Calculated properties

At the PBEsol level, NiCoIr2Cr2 (P-1) (2:2 superlattice) shows an electronic density of states near the Fermi level (within about 0.4 eV) of 0.936 states/eV per atom.
According to r2SCAN, InBiAsP (R3m) (4:4 superlattice) has an electronic density of states near the Fermi level (within about 0.4 eV) of 0.379 states/eV per atom.
According to SCAN, Mn (Im-3m) has an electronic density of states near the Fermi level (within about 0.4 eV) of 1.702 states/eV per atom.
According to MS2, Ni2Pd2GeSi (P4mm) (1 + 1 superlattice) has an electronic density of states near the Fermi level (within about 0.4 eV) of 0.447 states/eV per atom.
At the r2SCAN level, PbLi2PH (Cmcm) shows an electronic density of states near the Fermi level (within about 0.4 eV) of 0.095 states/eV per atom.
At the LDA level, AlTi3 (Pmmn) shows an electronic density of states near the Fermi level (within about 0.4 eV) of 1.103 states/eV per atom.
According to r2SCAN, Ir2CoSi2 (P-3m1) has an electronic density of states near the Fermi level (within about 0.4 eV) of 0.251 states/eV per atom.
According to rMS-RPBEl, BaPdRuGe2 (I-4m2) has an electronic density of states near the Fermi level (within about 0.4 eV) of 0.352 states/eV per atom.
According to v2-sregTM, B19 AuTi has an electronic density of states near the Fermi level (within about 0.4 eV) of 0.865 states/eV per atom, a spin polarization near EF of 21.79 % and a maximum spin magnetic moment on a single atom of 0.758 μ_B. Experiment gives AuTi (Pmma) an ordered moment of 0.15 μB (for Ti, at 2 K, by neutron diffraction, on a polycrystal).
At the r²SCAN+SOC level, L12 Pd3Ti shows an electronic density of states near the Fermi level (within about 0.4 eV) of 0.815 states/eV per atom.
At the SCAN level, Ag2RhRuW4 (P4/mmm) (1:1 superlattice) shows an electronic density of states near the Fermi level (within about 0.4 eV) of 0.700 states/eV per atom.
According to r2SCAN, Ga2CoMgSr (P4/mmm) has an electronic density of states near the Fermi level (within about 0.4 eV) of 0.309 states/eV per atom and a spin polarization near EF of 40.43 %.
At the PBEsol level, Y6Ru4ZnCd (P4/mmm) (2 + 2 superlattice) (remark: doubtful: differences from other cells or methods may come from unequal k-meshes, smearings or other settings) shows an electronic density of states near the Fermi level (within about 0.4 eV) of 0.626 states/eV per atom.
At the HSE06 level, InNb (R-3m) shows an electronic density of states near the Fermi level (within about 0.4 eV) of 0.548 states/eV per atom.
According to LDA, CrHfZrSe (Amm2) (1:1 superlattice) has an electronic density of states near the Fermi level (within about 0.4 eV) of 0.795 states/eV per atom.
At the MS-PBEl level, ScCu2Ag3 (Imm2) shows an electronic density of states near the Fermi level (within about 0.4 eV) of 0.531 states/eV per atom.
At the LDA level, VTiB2 (Pmc21) (1:1 superlattice) shows an electronic density of states near the Fermi level (within about 0.4 eV) of 0.439 states/eV per atom.
At the r2SCAN level, CuZr4As (P4/mcc) shows an electronic density of states near the Fermi level (within about 0.4 eV) of 0.842 states/eV per atom.
According to LDA, Hf2IrPdSi2 (Pmc21) (1 + 1 superlattice) has an electronic density of states near the Fermi level (within about 0.4 eV) of 0.517 states/eV per atom.
According to r²SCAN+rVV10, Pd2Ga3 (P-3m1) has an electronic density of states near the Fermi level (within about 0.4 eV) of 0.256 states/eV per atom.
According to PBEsol, Ti3ScP2 (I4mm) has an electronic density of states near the Fermi level (within about 0.4 eV) of 0.743 states/eV per atom.
According to PBEsol, MoVTi8 (P4/m) (1:1 superlattice) has an electronic density of states near the Fermi level (within about 0.4 eV) of 1.712 states/eV per atom.
According to r2SCAN, AuPtBa2 (R3m) has an electronic density of states near the Fermi level (within about 0.4 eV) of 0.654 states/eV per atom.
According to r2SCAN, CsKAgF5 (Pmmm) (3 + 3 superlattice) has an electronic density of states near the Fermi level (within about 0.4 eV) of 0.443 states/eV per atom.
According to r2SCAN, CoTa (Pm-3m) (remark: not the ground state) has an electronic density of states near the Fermi level (within about 0.4 eV) of 0.409 states/eV per atom, a spin polarization near EF of 42.88 % and a maximum spin magnetic moment on a single atom of 1.739 μ_B.
According to r2SCAN, Mg2Mo2TiZrC2 (P3m1) (1:1 superlattice) has an electronic density of states near the Fermi level (within about 0.4 eV) of 0.659 states/eV per atom.
According to PBEsol, Ag2Pd3Sb (Cmmm) (remark: doubtful: it relaxed to a cell whose proportions differ from the given one's by over 8%) has an electronic density of states near the Fermi level (within about 0.4 eV) of 0.393 states/eV per atom.
At the r2SCAN level, Sc2SbS (R-3m) shows an electronic density of states near the Fermi level (within about 0.4 eV) of 0.441 states/eV per atom.
At the HLE17 level, Pd2MgSrSi2 (P-3m1) shows an electronic density of states near the Fermi level (within about 0.4 eV) of 0.410 states/eV per atom.
According to LDA (VWN), NiCoWMo (P4/nmm) (1:1 superlattice) has an electronic density of states near the Fermi level (within about 0.4 eV) of 0.899 states/eV per atom and a maximum spin magnetic moment on a single atom of 0.000 μ_B.
According to v2-sregTM, In2Ru (P4/mmm) has an electronic density of states near the Fermi level (within about 0.4 eV) of 0.494 states/eV per atom.
At the rVV10 level, 3R-TaS2 shows an electronic density of states near the Fermi level (within about 0.4 eV) of 0.652 states/eV per atom.